First-principles data

Compound	Space group	Case	Method	Result	expt.
orthorhombic LaTaO4	-	(001)-plane biaxial strain: -1.5%	PET-MAD-S 1.6 (machine-learned potential)	E_strained − E_unstrained 3.953 meV atom⁻¹; mean in-plane normal stress in the tension-positive convention -3.141 GPa	-
ordered In0.75Ga0.25Te0.25Se0.75	Pm	(001)-plane biaxial strain: -0.75%	PBEsol+D3	average electron effective mass 0.08 m₀	-
CsNiCl3	P6_3/mmc	+1.2% uniaxial strain parallel to [0001]	MACE-MPA-0+D3(BJ) (machine-learned potential)	mean atomic volume 27.0 Å³/atom	unstrained CsNiCl3 (P63/mmc): volume = 25.93 Å³/atom (100 K, diffraction)
SnPb2S3	I4/mmm	-0.75% uniaxial strain parallel to [001]	SCAN	mean atomic volume 25.5 Å³/atom	-